Calculated properties

NiCoCr$_6$Nb$_2$Ta$_2$ (space group P2/m) was studied in MACE-MPA-0 (machine-learned potential), where its V/N equals 13.7 Å^3/atom.

Experiment gives SnO (P4/nmm) a band gap of 0.7 eV. Within DD-r²SCANH, SnO (space group P6$_3$mc) is found to have a theoretical energy gap of 1.99 eV.

Within r2SCAN, AlAg$_2$BO$_4$ (space group I-4) is found to have a ΔH$_f$ of -1.90 eV atom⁻¹.

Pt$_2$Ni$_3$Co$_5$ (space group Amm2) was studied in SevenNet-l3i5 (machine-learned potential), where its V/N equals 12.0 Å^3/atom.